Computed values

| Crystal | Symmetry | System | measured | Method | Remark | Result |
|---|---|---|---|---|---|---|
| Mn-Co compound MnCo4 | I4/m | - | - | DFT-r2SCAN | doubtful | heat of formation -0.01 eV/atom |
| Ru-Ir-Ni-Al compound RuIrNi2Al4 | Pmm2 | - | - | MACE-MPA-0 (machine-learned potential) | without LO-TO splitting | highest-frequency Γ mode without LO–TO splitting 351 cm⁻¹ |
| rock-salt ZrC | Fm-3m | +1% uniaxial strain along [111] | unstrained ZrC (Fm-3m): volume = 12.98 Å³/atom (298 K, diffraction) | DFT-HSE06 | - | cell volume per atom 13.0 Å³ per atom |
| Al2As3In2Sb | P-4m2 | - | - | DFT-PBEsol | - | Debye temperature ΘD from the average sound velocity 270.9 K |